Crystal  Space group  System  experiment  Method  Remark  Result
AlGa₂InP₄  P4̄m2  (001) plane strained biaxially by +1%  -  revM06  -  calculated smallest direct gap 3.310 eV
CdMgTe₂  P4̄m2  (001) plane strained biaxially by +1.5%  -  PET-MAD-S 1.6 (machine-learned potential)  -  volume 34.7 Å³/atom
alpha-WCl₆  -  under 4 GPa  -  TASK  -  calculated band gap 2.04 eV
SrLiP  P4/nmm  -  -  PET-OMat-S (machine-learned potential)  -  volume 21.8 Å³/atom
Co₂ZrP₂  P3̄m1  +1% uniaxial strain parallel to [112̄0]  -  GGA-PBEsol  without LO-TO splitting  highest zone-center phonon 415 cm-1
BaSrPtI  P21/m  -  -  GGA-PBEsol  without LO-TO splitting  highest zone-center phonon 133 cm-1
Te₂O₂I₇Br  P1  -  -  r2SCAN+rVV10  doubtful  electron effective mass 0.49 m_e
TlSbTe2  R3m  -  TlSbTe2 (R-3m): volume 32.93 Å³/atom (diffraction)  GGA-PBEsol  -  volume 32.8 Å³/atom
B₄Se₄ClF₃  Amm2  -  -  r2SCAN+D3(BJ)  -  formation energy -1.14 eV/atom
SnMg₂SiO₆  R3  -  -  DFT-LDA  -  formation energy -2.74 eV/atom
Cu₂ZrHf  P4mm  -  -  MACE-MPA-0 (machine-learned potential)  -  shear modulus (Hill average) 49.21 GPa; Young's modulus (Hill average) 130.2 GPa; elastic constant C11 172.4 GPa; elastic constant C12 95.36 GPa; elastic constant C13 103.2 GPa; elastic constant C33 153.0 GPa
CdYZn4  P6/mmm  on the lattice of MgYZn4  -  r²SCAN  -  resistivity times mean free path, ρλ (along c) 13.34 10⁻¹⁶ Ω m²
AsOBr  P4/nmm  -  -  rev-vdW-DF2  -  volume 17.8 Å³/atom
HgSiF6  R-3  -  -  r²SCAN  -  electron effective mass 0.68 m_e
KFr₂AsH₂F₄  I4/mmm  -  -  GGA-PBEsol  -  lowest optical phonon at the zone centre (negative if imaginary) -50.68 cm⁻¹; mean electronic relative permittivity 3.420; long-wavelength refractive index (mean over directions) 1.849; birefringence (extraordinary less ordinary index) 0.280
PtHfS₄  P3̄m1  -  -  HSE06+D3  -  volume 20.7 Å³/atom
Au₃BaSi  R3m  -  -  HSE12s  -  calculated band gap 0.00 eV
SnMgN₂  I4̄2d  -  -  PET-OMAD-S (machine-learned potential)  without LO-TO splitting  highest zone-center phonon 631 cm-1
La₃CdO  Pm3̄m  uniaxial [110] strain of +2%, laterally clamped  -  PET-MAD-S 1.6 (machine-learned potential)  -  energy relative to the unstrained cell 3.410 meV/atom; uniaxial stress, positive in tension 2.062 GPa
V₃Ti₂CN₄  P6̄m2  -  -  r²SCAN  -  density of states within about 0.2 eV of the Fermi level 0.361 states/eV per atom; spin polarisation near the Fermi level 44.31 %; shear modulus (Hill average) 175.2 GPa; Young's modulus (Hill average) 440.1 GPa; elastic constant C11 561.5 GPa; elastic constant C12 178.0 GPa
Ti₂N₂O  Cmc2₁  -  -  mBJ  -  calculated smallest direct gap 2.812 eV
Sn2Cl3Br  Cmcm  -  -  DFT-LDA  -  volume 30.6 Å³/atom
CaH₄Se₂Br₂  C2/m  -  -  HSE  -  calculated band gap 4.37 eV
CdAu₂GeSe₂S₂  P1  -  -  GGA-PBEsol  without LO-TO splitting  highest zone-center phonon 393 cm-1